Simulation summary

As measured, Be3N2 (Ia-3) has a volume of 6.75 Å³/atom (diffraction). Calculations on the beryllium nitride Be<sub>3</sub>N<sub>2</sub> (space group R-3m) with DFT (r2SCAN) yield a mean atomic volume of 8.0 Å^3/atom. Calculations on Nb3In6Si (space group C2/m) with DFT (r2SCAN) yield an E<sub>f</sub> of -0.20 eV/atom. With r2SCAN+rVV10, we obtain for InAg<sub>2</sub>SbO<sub>6</sub> (space group Pnma) a net magnetic moment μ of 0.00 μ_B/atom. Calculations on the iron palladium sulfide Fe<sub>2</sub>PdS<sub>4</sub> (space group C2/m) with r2SCAN+rVV10 yield a maximum local moment m<sub>max</sub> of 3.28 μ_B, a μ<sub>0M</sub> of 0.00 T, an abs(P(E<sub>F</sub>)) of 0.00 % and an energy by which FM order is favored over the best competing order of -88 meV per magnetic atom. Calculations on the cesium potassium selenide CsKSe (space group Pnma) with DFT (r2SCAN) yield a crystal density of 3.58 g/cc, an energy above the lowest-energy combination of other phases of -25 meV atom⁻¹ and an E<sub>coh</sub> of 2.67 eV/atom. Calculations on MgZn2Be2Te5 (space group P-3m1) with r2SCAN+rVV10 yield a crystal density of 5.24 g/cc, an energy above the lowest-energy combination of other phases of 214 meV atom⁻¹, an E<sub>coh</sub> of 2.94 eV/atom and an electronic density of states at the Fermi level N(E<sub>F</sub>) of 0.28 per eV per atom. With DFT (r2SCAN), we obtain for MnAg<sub>2</sub>CO<sub>2</sub>F<sub>6</sub> (space group P-1) (remark: the magnetic order is undecided) a maximum local moment m<sub>max</sub> of 2.45 μ_B, a μ<sub>0M</sub> of 0.19 T and an energy by which FM order is favored over the best competing order of -2 meV per magnetic atom. Calculations on MgGeS<sub>3</sub> (space group C222<sub>1</sub>) (non-spin-polarized) with r2SCAN+rVV10 yield a mean atomic volume of 23.6 Å^3/atom.